Calculated properties

SnGe2S4O2 [P1] by HSE06@PBE => calculated bandgap 2.48 eV
SnHfS2Se2 [Cm], 2D form, layer count 1 by DFT-PBEsol => calculated bandgap 0.00 eV
HfY2SiO7(010) surface [Cm], t_film = 13.8 Å by HSE06@PBE => calculated bandgap 5.49 eV
CuPt-ordered Ga2PAs(11-20) surface, t_film = 5.8 Å by HSE06@PBE => calculated bandgap 0.80 eV [experiment: bulk Ga2PAs (alloy, F-43m): band gap = 2.0 eV (300 K)]